gallium monotelluride, two-dimensional crystal by GGA-PBE -> computed largest E_g near the Fermi energy 1.427 eV, computed electronic gap between occupied and empty levels 1.427 eV
Zn5S4Te [#119] by HSE -> computed largest E_g near the Fermi energy 2.120 eV, computed electronic gap between occupied and empty levels 2.120 eV
Ba5SrO6 [#12] by SCAN -> computed largest E_g near the Fermi energy 2.457 eV, computed electronic gap between occupied and empty levels 2.457 eV
TiGeO4 [#65], neutral missing germanium atom, 24 atoms/cell by r²SCAN -> computed largest E_g near the Fermi energy 1.595 eV, computed electronic gap between occupied and empty levels 0.700 eV
ReSTe [#119] by HSEsol -> computed largest E_g near the Fermi energy 0.503 eV, computed electronic gap between occupied and empty levels 0.503 eV
gallium monoselenide, substitutional tellurium on the selenium site in a sheet, 1 in every 18 substituted by HSE06@PBE -> computed largest E_g near the Fermi energy 2.736 eV, computed electronic gap between occupied and empty levels 2.736 eV
Zn4Si3GeN8 [P1], O substituting for N (site 6 of 8), 1 in 16 by mBJ -> computed largest E_g near the Fermi energy 3.713 eV, computed electronic gap between occupied and empty levels 0.000 eV
coesite (silicon(IV) oxide) [#15], substitutional nitrogen on the oxygen site (site 3 of 5), 1 in every 16 substituted by GGA-PBE -> computed largest E_g near the Fermi energy 3.930 eV, computed electronic gap between occupied and empty levels 0.509 eV [experiment: undoped SiO2 (quartz, P3121): band gap 9.0 eV (approximate)]
gamma-trigermanium tetranitride, substitutional indium on the germanium site (4-fold site), 16.7% In substitution by MS2 -> computed largest E_g near the Fermi energy 1.418 eV, computed electronic gap between occupied and empty levels 0.000 eV
cuprite red copper oxide, substitutional palladium on the copper site, 1 in every 32 substituted by GGA-PBE -> computed largest E_g near the Fermi energy 0.210 eV, computed electronic gap between occupied and empty levels 0.000 eV [experiment: undoped Cu2O (Pn-3m): band gap 2.17 eV (0 K)]
antimonselite (diantimony triselenide) by PBE+D3 -> computed largest E_g near the Fermi energy 0.841 eV, computed electronic gap between occupied and empty levels 0.841 eV [experiment: band gap 1.2 eV (orthorhombic)]
2H-WSe2 [P63/mmc] by HSEsol -> computed largest E_g near the Fermi energy 1.382 eV, computed electronic gap between occupied and empty levels 1.382 eV [experiment: band gap 1.2 eV (2H, bulk, indirect)]
Ba2SrO3 [#164] by GGA-PBE -> computed largest E_g near the Fermi energy 2.426 eV, computed electronic gap between occupied and empty levels 2.426 eV
KZnLaH6 [#156], neutral missing lanthanum atom, 54 atoms/cell by GGA-PBE -> computed largest E_g near the Fermi energy 1.646 eV, computed electronic gap between occupied and empty levels 0.000 eV
hexagonal α-dialuminum trisulfide, neutral oxygen interstitial defect, 30 atoms/cell by r²SCAN -> computed largest E_g near the Fermi energy 3.315 eV, computed electronic gap between occupied and empty levels 3.315 eV [experiment: undoped Al2S3 (P61): band gap 4.1 eV]
monoclinic HfO2 [P21/c] by PBEsol0 -> computed largest E_g near the Fermi energy 6.279 eV, computed electronic gap between occupied and empty levels 6.279 eV [experiment: band gap 6.0 eV (monoclinic, approximate)]
HfTiO4 [Pc], neutral Ti-on-Hf antisite, 24-atom cell by HSE -> computed largest E_g near the Fermi energy 4.325 eV, computed electronic gap between occupied and empty levels 4.325 eV [experiment: HfTiO4 (orthorhombic, Pbcn): optical gap 3.42 eV (film, as deposited, indirect allowed transition, XPS Hf:Ti 0.48:0.52, optical absorption)]
zirconium titanate [#119], ε_biaxial = -1%, strain plane (001) by r2SCAN0 -> computed largest E_g near the Fermi energy 5.003 eV, computed electronic gap between occupied and empty levels 5.003 eV [experiment: unstrained ZrTiO4 (alloy, Pbcn): band gap 3.65 eV (diffuse reflectance at room temperature)]
Te11Se [#1], neutral selenium on the tellurium site (site 1 of 6), 36 atoms/cell by HSE03 -> computed largest E_g near the Fermi energy 0.802 eV, computed electronic gap between occupied and empty levels 0.802 eV
WMoS4 [#187] by GFN1-xTB (tight binding) (remark: doubtful: it relaxed to a cell whose proportions differ from the given one's by over 8%) -> computed largest E_g near the Fermi energy 0.932 eV, computed electronic gap between occupied and empty levels 0.932 eV [experiment: WMoS4 (alloy, P63/mmc): band gap 1.4 eV (photoluminescence at ambient conditions)]
Ga2AlSb3 [#156], neutral aluminum self-interstitial, 24 atoms/cell by GGA-PBE -> computed largest E_g near the Fermi energy 0.245 eV, computed electronic gap between occupied and empty levels 0.000 eV
Sc2AlN3 [P-3m1], O substituting for N (next to 3 Al and 3 Sc), 1 in 12 by GGA-PBE -> computed largest E_g near the Fermi energy 0.513 eV, computed electronic gap between occupied and empty levels 0.000 eV
NbVO5 [#9] by HSE06+D3(BJ) -> computed largest E_g near the Fermi energy 3.416 eV, computed electronic gap between occupied and empty levels 3.416 eV
ScAlSb2 [#160], substitutional magnesium on the scandium site, 1 in every 7 substituted by GGA-PBE -> computed largest E_g near the Fermi energy 0.813 eV, computed electronic gap between occupied and empty levels 0.000 eV
SnPS3, two-dimensional crystal by HSE06@PBE -> computed largest E_g near the Fermi energy 2.319 eV, computed electronic gap between occupied and empty levels 2.319 eV
Ge3Si3N8 [#6], neutral missing silicon atom (site 3 of 3), 28 atoms/cell by GGA-PBE (remark: doubtful: the cell, or its vacuum, may be too small for this result) -> computed largest E_g near the Fermi energy 2.944 eV
Sc4AlInN6 [#5], substitutional silicon on the nitrogen site (site 1 of 3), 1 in every 24 substituted by B3LYP (remark: doubtful) -> computed largest E_g near the Fermi energy 1.179 eV
SiGe [#166], neutral germanium on the silicon site, 64 atoms/cell by HSE06@PBE -> computed largest E_g near the Fermi energy 1.024 eV, computed electronic gap between occupied and empty levels 1.024 eV [experiment: Si0.5Ge0.5 (alloy, amorphous): optical gap 1.45 eV (film, hydrogenated a-Si,Ge:H, about 50 at.% Ge, glow discharge, Tauc plot)]
trisodium antimonate [#218], substitutional phosphorus on the antimony site, 1 in every 4 substituted by PBE0@PBE -> computed largest E_g near the Fermi energy 4.767 eV, computed electronic gap between occupied and empty levels 4.767 eV
MgCd3Zn4O8 [Cm] by HSEsol -> computed largest E_g near the Fermi energy 1.935 eV, computed electronic gap between occupied and empty levels 1.935 eV
GeBiSbSe4 [R3m], neutral Se-on-Sb antisite, 28-atom cell by LDA -> computed largest E_g near the Fermi energy 0.302 eV, computed electronic gap between occupied and empty levels 0.000 eV
GeSi2N4 [I-42d], Al substituting for Si, 1 in 8 by PBE+D3(BJ) -> computed largest E_g near the Fermi energy 3.115 eV, computed electronic gap between occupied and empty levels 0.000 eV